## 3C-aluminum nitride
HSE06 hybrid DFT results
calculated Eg^dir: 5.322 eV
experimental value: AlN (F-43m): smallest direct gap = 5.93 eV (film, spectroscopic ellipsometry)

## Li2VNbO6 (lithium vanadium niobium oxide) (R3, no. 146)
GGA-PBEsol results
harmonic mean of the directional hole effective masses: 1.936 mₑ

## intermetallic AuAg2PdIn (R3m, no. 160), -3.6% biaxial strain in the (0001) plane
DFT-LDA results
electronic density of states near the Fermi level (within about 0.2 eV): 0.323 states/eV per atom

## zinc-blende BP (F-43m), -0.5% uniaxial strain along [111]
PBE+D3(BJ) results
V/N: 11 Å^3/atom
experimental value: unstrained BP (F-43m): volume = 11.68 Å³/atom (diffraction)

## Nb3W3C2N4 (Cm, no. 8)
GGA-PBE results
electronic density of states near the Fermi level (within about 0.4 eV): 0.189 states/eV per atom

## CuAu-type LiBi
revPBE results
bulk resistivity × MFP, basal plane: 8.815 10⁻¹⁶ Ω m²
ρ0 × λ (∥ c): 15.20 10⁻¹⁶ Ω m²

## niobium phosphide (NbP) (P6_3/mmc, no. 194)
MS2 results
calculated VBM–CBM gap: 0.0 eV
experimental value: NbP (I41md): band gap = 0 eV (a metal, no gap)

## Ba2SnPbO6 (barium tin lead oxide) (P4/mmm, no. 123)
MACE-MPA-0 (machine-learned potential) results
remark: without LO-TO splitting
ω_max(Γ): 608 1/cm

## platinum monogermanide (PtGe) (F-43m, no. 216)
GGA-PBE results
electronic density of states near the Fermi level (within about 0.2 eV): 0.440 states/eV per atom
⟨vF⟩: 9.128 10⁵ m/s

## Ga3Al2As4Sb (R3m, no. 160), +2.4% biaxial strain in the (0001) plane
SevenNet-l3i5 (machine-learned potential) results
V/N: 26 Å^3/atom

## intermetallic Fe3RuPtNi (P3m1, no. 156)
MACE-MPA-0 (machine-learned potential) results
remark: not the ground state; without LO-TO splitting
ω_max(Γ): 224 1/cm

## CoCu4 (R-3m)
r2SCAN meta-GGA results
density: 9.143 g cm⁻³
average distance from each atom to its closest neighbor: 2.508 Å
lattice constant a: 2.508 Å
lattice constant c: 31.32 Å
average Co-site bond length (12 nearest neighbors): 2.527 Å

## BaSrOS (R3m, no. 160)
GGA-PBE results
V/N: 25 Å^3/atom

## LiC (Immm), -1.5% biaxial strain in the (100) plane
GGA-PBE results
harmonic mean of the directional hole effective masses: 1.801 mₑ
E_strain: 2.521 meV/atom
average in-plane stress (tensile positive): -2.146 GPa

## ReSSe, two-dimensional (2D) nanosheet, on the lattice of VSSe
DFT-LDA results
E_vac − EF: 4.6 eV

## intermetallic Mn5FeSn2 (Amm2, no. 38), +1.2% biaxial strain in the (010) plane
GGA-PBE results
calculated VBM–CBM gap: 0.0 eV

## GeZrO4 (R-3m, no. 166)
GGA-PBEsol results
remark: without LO-TO splitting
ω_max(Γ): 563 1/cm
experimental value: GeZrO4 (I41/a): highest zone-centre phonon = 802 cm⁻¹ (powder, Raman spectroscopy)

## intermetallic CoPd3Cu2Sn6 (P-3m1, no. 164)
DFT-LDA results
formation energy per atom: -0.3 eV per atom

## Mg2ZnCl6 (magnesium zinc chloride) (C2/m, no. 12), +1% biaxial strain in the (100) plane
PBE+D3(BJ) results
V/N: 22 Å^3/atom

## In3AlN4 (indium aluminum nitride) (Pm, no. 6)
SevenNet-0 (machine-learned potential) results
V/N: 15 Å^3/atom

## rock-salt zirconium nitride (Fm-3m, no. 225)
r2SCAN meta-GGA results
electronic density of states near the Fermi level (within about 0.2 eV): 0.323 states/eV per atom
⟨vF⟩: 10.50 10⁵ m/s
modulus of rigidity (Hill average): 156.5 GPa
VRH Young's modulus: 392.0 GPa
elastic stiffness c11: 557.8 GPa
elastic stiffness c12: 117.0 GPa
experimental value: shear modulus = 153 GPa (rock salt, average shear modulus), Young's modulus = 510 GPa (fcc), C11 = 471 GPa (rock salt), C12 = 88 GPa (rock salt)

## HfTiSe6 (hafnium titanium selenide), two-dimensional (2D) nanosheet
HSE06 hybrid DFT results
calculated VBM–CBM gap: 0.2 eV

## tin monoxide (SnO) (Pmn2_1, no. 31)
HSE06@PBE results
calculated Eg^dir: 2.555 eV
experimental value: SnO (P4/nmm): smallest direct gap = 2.27 eV

## TlSbZr2O6 (Amm2, no. 38), on the lattice of TlSbTi2O6
GGA-PBE results
calculated Eg^dir: 2.412 eV

## TaIrS4 (tantalum iridium sulfide) (Pmn2_1, no. 31), +1.6% biaxial strain in the (001) plane
HSE06@PBE results
calculated VBM–CBM gap: 1.1 eV

## BaCoFeAs2 (I-4m2), -2% biaxial strain in the (001) plane
PBE+SOC results
calculated VBM–CBM gap: 0.0 eV

## zinc-blende boron nitride
GGA-PBE results
bulk modulus B: 373 GPa
experimental value: bulk modulus = 400 GPa (zinc blende, Brillouin scattering)

## zinc phosphide (Zn3P2) (Ia-3, no. 206), at 10 GPa
PET-OMAD-S (machine-learned potential) results
V/N: 16 Å^3/atom
experimental value: Zn3P2 (P42/nmc) at ambient pressure: volume = 18.59 Å³/atom (diffraction)

## Ba2LaNbO6 (barium lanthanum niobium oxide) (C2/m, no. 12), -2.4% biaxial strain in the (010) plane, other dimensions held
r2SCAN meta-GGA results
remark: doubtful
harmonic mean of the directional hole effective masses: 1.374 mₑ

## K4ZnCSe (R3m, no. 160), -1% biaxial strain in the (0001) plane
PET-OMat-S (machine-learned potential) results
E_strain: 0.742 meV/atom
average in-plane stress (tensile positive): -0.369 GPa

## BaSrHf2O6 (barium strontium hafnium oxide) (P4/mmm, no. 123), +1.6% biaxial strain in the (001) plane, other dimensions held
GGA-PBE results
E_strain: 8.631 meV/atom
average in-plane stress (tensile positive): 5.873 GPa

## ZnSnO3 (R32), -2% biaxial strain in the (0001) plane
HSE06@PBE results
calculated VBM–CBM gap: 3.1 eV
experimental value: ZnSnO3 (phase not stated): band gap = 3.5 eV (1e+20 carriers per cm³)